First-principles data

- BaB2ZrS3O3 in No. 1: r2SCAN+rVV10 mean electron effective mass 2.23 m_e
- Zr2S (zirconium sulfide) in No. 194, uniaxial [0001] strain of +0.75%: LDA (remark: without LO-TO splitting) highest zone-center phonon frequency 331 cm-1
- Sc2O2S in No. 164, uniaxial [0001] strain of -3%: PET-OMat-S+D3(BJ) (machine-learned potential) mean lattice thermal conductivity at 300 K 17.15 W/(m K), lattice thermal conductivity across the c axis at 300 K 18.43 W/(m K), lattice thermal conductivity along the c axis at 300 K 14.60 W/(m K), mean lattice thermal conductivity at 300 K with a single isotope of each element 17.30 W/(m K)
- Zn2SeTe in P3m1: PBEsol volume 25.2 Å³/atom
- MAX-phase Mn2GaC: HSE06 density of states within about 0.2 eV of the Fermi level 0.275 states/eV per atom, spin polarisation near the Fermi level 8.48 %, shear modulus (Hill average) 90.79 GPa, Young's modulus (Hill average) 201.6 GPa, elastic constant C11 211.4 GPa, elastic constant C12 26.34 GPa
- CsRb3C4N4 in No. 42: r2SCAN (remark: doubtful) hole mass (harmonic mean over directions) 3.339 m_e
- intermetallic WPt2 in No. 63: PBEsol electron-phonon coupling constant λ 0.289, electrons' mean free path at 300 K 9.519 nm
- RbCdPO4 in No. 82: evGW0@r2SCAN computed band gap 6.30 eV
- Cd3MgS2Te2 in No. 160: PBEsol (remark: doubtful: the gap is so narrow that the bands may be crossed or inverted) computed band gap 0.09 eV
- GaAl4As4Sb in No. 44: PBEsol hole mass (harmonic mean over directions) 0.197 m_e, shear modulus (Hill average) 37.22 GPa, Young's modulus (Hill average) 94.22 GPa, Poisson's ratio (Hill average) 0.266, Vickers hardness (empirical estimate) 5.620 GPa
- Zn6SeTe5 in No. 146: Stillinger-Weber (force field) shear modulus (Hill average) 23.61 GPa, Young's modulus (Hill average) 62.65 GPa, elastic constant C11 94.03 GPa, elastic constant C12 45.97 GPa, elastic constant C13 41.52 GPa, elastic constant C33 96.29 GPa
- ordered BeSe0.5Te0.5 in No. 122, (100) plane strained biaxially by +1.5%: OFR2 volume 20.0 Å³/atom
- BaMg4Ge3 (barium magnesium germanide) in No. 123: PET-OMAD-S (machine-learned potential) (remark: without LO-TO splitting) highest zone-center phonon frequency 278 cm-1
- PbSe2 (lead selenide) in No. 140, uniaxial [100] strain of -1.5%: GFN1-xTB (tight binding) (remark: without LO-TO splitting) highest zone-center phonon frequency 302 cm-1
- intermetallic PdIn in No. 194: SevenNet-0 (machine-learned potential) volume 20.6 Å³/atom
- B4PAsSb2 in Pmm2: rSCAN hole mass (harmonic mean over directions) 0.225 m_e
- cubic BAs in F-43m, -1% biaxial strain in the (110) plane: PET-OMat-S (machine-learned potential) volume 13.7 Å³/atom; vs observed: unstrained BAs (F-43m): volume = 13.63 Å³/atom (diffraction)
- ordered Mg0.6Zn0.4O in No. 12: HSE06 volume 9.5 Å³/atom
- intermetallic HfAgZn in No. 187: SevenNet-0 (machine-learned potential) (remark: without LO-TO splitting) highest zone-center phonon frequency 189 cm-1
- rocksalt TlBr in No. 225: PBEsol Poisson's ratio (Hill average) 0.343, longitudinal speed of sound in a polycrystal 2.150 km/s, transverse speed of sound in a polycrystal 1.051 km/s, elastic Debye temperature 107.0 K; vs observed: TlBr (CsCl type, Pm-3m): longitudinal speed of sound = 2.133 km/s (single crystal, 293 K, Hill average of single-crystal constants, ultrasonic pulse), transverse speed of sound = 1.096 km/s (single crystal, 298 K, Hill average of single-crystal constants, ultrasonic pulse); TlBr (Pm-3m): Poisson's ratio = 0.33; TlBr (cubic, Pm-3m): Debye temperature = 116 K (single crystal)
- CsKNa2Te2 (cesium potassium sodium telluride) in No. 99: PBEsol volume 36.9 Å³/atom
- InGa3NAs3 in No. 6, (010) biaxial strain, ε∥ = +3%, ε⊥ = 0: r2SCAN (remark: without LO-TO splitting) highest zone-center phonon frequency 507 cm-1
- AgZnAlTe3 in Cm: HSE06 computed band gap 1.50 eV
- intermetallic HfZr2Rh6Ga3 in No. 71: PET-MAD-S 1.6 (machine-learned potential) transverse speed of sound in a polycrystal 2.467 km/s, elastic Debye temperature 330.4 K